r2SCAN+rVV10 predicts that Cs2 I4 Se1 in I4/mmm (remark: the magnetic order is undecided) has a maximum atomic magnetic moment μ_max of 0.43 μ_B, a saturation magnetisation μ_0M_s of 0.00 T, an absolute DOS spin polarization at EF of 0.0 % and a min(E_non-FM) − EFM of -3 meV per magnetic atom.
r²SCAN gives Ba2 Ge2 Mg1 in P4/mbm a maximum atomic magnetic moment μ_max of 0.06 μ_B, a saturation magnetisation μ_0M_s of 0.03 T, an absolute DOS spin polarization at EF of 57 % and a min(E_non-FM) − EFM of 26 meV per magnetic atom.
r²SCAN predicts that Bi1 Cu1 O3 in R3c has a maximum atomic magnetic moment μ_max of 0.75 μ_B, a saturation magnetisation μ_0M_s of 0.00 T and a min(E_non-FM) − EFM of -116 meV per magnetic atom.
r2SCAN+U gives F6 Fe1 Na3 in R3 (remark: the magnetic order is undecided) a maximum atomic magnetic moment μ_max of 4.09 μ_B, a saturation magnetisation μ_0M_s of 0.00 T and a min(E_non-FM) − EFM of 0.0 meV per magnetic atom.
r2SCAN+rVV10 predicts that ordered MnSe0.75S0.25 in Pm-3m has a maximum atomic magnetic moment μ_max of 4.35 μ_B, a saturation magnetisation μ_0M_s of 0.00 T and a min(E_non-FM) − EFM of -103 meV per magnetic atom.
r²SCAN predicts that L10 FePd in P4/mmm has a maximum atomic magnetic moment μ_max of 3.26 μ_B, a saturation magnetisation μ_0M_s of 1.49 T, an absolute DOS spin polarization at EF of 59 % and a min(E_non-FM) − EFM of 88 meV per magnetic atom. When it is measured, the ordered moment is 3.01 μB (for Fe, extrapolated from room temperature to 0 K, by neutron diffraction). When FePd (L1_0, P4/mmm) is measured, the saturation magnetisation is 1.4 T.
r2SCAN+U predicts that Li7Mn2O6F3 in R-3 (remark: the magnetic order is undecided) has a maximum atomic magnetic moment μ_max of 2.61 μ_B, a saturation magnetisation μ_0M_s of 0.48 T and a min(E_non-FM) − EFM of 0.0 meV per magnetic atom.
r²SCAN predicts that B4 Th1 V1 in Cmmm has a maximum atomic magnetic moment μ_max of 0.99 μ_B, a saturation magnetisation μ_0M_s of 0.00 T, an absolute DOS spin polarization at EF of 0.0 % and a min(E_non-FM) − EFM of -57.8 meV per magnetic atom.